| crystal | symmetry | case | measured | method | remark | result |
|---|---|---|---|---|---|---|
| monoclinic TlGeI3 | P2_1/m, monoclinic | - | - | PBE | - | theoretical band gap 1.94 eV |
| orthorhombic AlTaB4 | Pmmm, orthorhombic | - | - | MACE-MPA-0 (machine-learned potential) | - | bulk modulus 278 GPa |
| VSnS4 | - | sheet | - | vdW-DF-cx | doubtful | net moment 0.12 μB/atom |
| GePbCSn | R3m | - | - | SevenNet-0 (machine-learned potential) | doubtful: it includes the strain energy of another functional's geometry | energy of formation 0.84 eV/atom |
| CaTiO2Te | P3m1 | +4.5% shear strain between [0001] and [1-100] | - | PBE | - | density of states within about 0.2 eV of the Fermi level 0.237 states/eV per atom; energy relative to the unstrained cell 4.178 meV/atom; shear stress 1.687 GPa |
| CsCl-type LiMg | - | - | - | PBE | - | volume 20.2 Å³/atom |
| tetragonal PtS | - | -1% biaxial strain in the (001) plane | unstrained PtS (P42/mmc): volume 18.36 Å³/atom (diffraction) | GFN1-xTB (tight binding) | doubtful: it relaxed to a cell whose proportions differ from the given one's by over 8% | volume 18.5 Å³/atom |
| HfZrNb2N4 | Pmm2 | +2% biaxial strain in the (001) plane, other dimensions held | - | r²SCAN | - | mean distance to the nearest neighbour 2.255 Å; shortest distance from Nb to its first shell of neighbours 2.262 Å; longest distance from Nb to its first shell of neighbours 2.279 Å |